DFT results

Task: estimate the r²SCAN result for 2H-SiC (space group P63mc) (+1.6% biaxial strain in the (11-20) plane).
Answer: cell volume per atom 10.6 Å^3/atom
Measurements on unstrained SiC (P63mc) find a volume of 10.34 Å³/atom (diffraction).

Task: estimate the HSE result for Al6Si5 (space group R-3c) (-0.8% biaxial strain in the (0001) plane).
Answer: cell volume per atom 18.9 Å^3/atom

Task: estimate the r²SCAN result for BaSrAgBi (space group F-43m).
Answer: cell volume per atom 34.9 Å^3/atom

Task: estimate the PET-OMat-S (machine-learned potential) result for Hf2CSi (space group Pmn21, No. 31).
Answer: cell volume per atom 16.2 Å^3/atom

Task: estimate the LDA+U result for Be2Zn3SSe4 (space group R3m).
Answer: cell volume per atom 18.7 Å^3/atom

Q: What does HSE give for CrLaO4 (space group I41/a, No. 88)?
A: The cell volume per atom is 13.3 Å^3/atom.

Task: estimate the r²SCAN+SOC result for V6WSi (space group Pm-3).
Answer: cell volume per atom 13.5 Å^3/atom

Task: estimate the OFR2 result for AlIn2Zr3 (space group P4/mmm, No. 123).
Answer: cell volume per atom 20.6 Å^3/atom

Task: estimate the GGA-PBEsol result for VTl3S4 (space group I-43m, No. 217).
Answer: cell volume per atom 25.7 Å^3/atom
In the lab, it shows a volume of 26.41 Å³/atom (diffraction).

Q: What does TM give for SnAg2BaS2Se2 (space group C2, No. 5)?
A: The cell volume per atom is 25.9 Å^3/atom.

Task: estimate the PET-OMAD-S+D3(BJ) (machine-learned potential) result for In7As2Sb5 (space group R3m, No. 160).
Answer: cell volume per atom 31.6 Å^3/atom

Task: estimate the DFT-LDA result for Cd4MgSe5 (space group R3m, No. 160) (-1.2% biaxial strain in the (0001) plane).
Answer: cell volume per atom 26.9 Å^3/atom

Task: estimate the r²SCAN result for ScY2GaN4 (space group Cm, No. 8).
Answer: cell volume per atom 12.8 Å^3/atom

Q: What does r²SCAN+D3(BJ) give for Sb4Se3 (space group R-3m, No. 166) (at 1 GPa)?
A: The cell volume per atom is 27.5 Å^3/atom.

Q: What does GGA-PBEsol give for tetragonal KN3?
A: The cell volume per atom is 16.2 Å^3/atom.
As measured, it has a volume of 16.62 Å³/atom (diffraction).

Task: estimate the HSE result for In5Ga2Sb3As4 (space group R3m) (-2.4% uniaxial strain along [0001]).
Answer: cell volume per atom 29.2 Å^3/atom

Task: estimate the r²SCAN+SOC result for V4GaGeC2 (space group P-6m2).
Answer: cell volume per atom 11.8 Å^3/atom

Q: What does optB88-vdW give for ilmenite NbLiO3?
A: The cell volume per atom is 11.3 Å^3/atom.
Experimentally, NbLiO3 (R-3) has a volume of 11.26 Å³/atom (diffraction).

Task: estimate the r²SCAN result for CaHAs (space group Pnma, No. 62).
Answer: cell volume per atom 19.1 Å^3/atom

Q: What does r²SCAN+D3(BJ)-ATM give for Zn2Mg2SSe3 (space group P3m1, No. 156) (+2% uniaxial strain along [11-20])?
A: The cell volume per atom is 23.5 Å^3/atom.

Q: What does r²SCAN+D3(BJ)-ATM give for Pt2TaSe5Te (space group Cm, No. 8)?
A: The cell volume per atom is 22.8 Å^3/atom.

Task: estimate the PET-OMAD-S (machine-learned potential) result for RhTi2 (space group I4/mmm, No. 139).
Answer: cell volume per atom 14.8 Å^3/atom

Q: What does GGA-PBEsol give for BaAg2Ga (space group R-3m)?
A: The cell volume per atom is 25.6 Å^3/atom.

Q: What does GGA-PBEsol give for ScYRb2Se2S2 (space group P2/m, No. 10)?
A: The cell volume per atom is 26.6 Å^3/atom.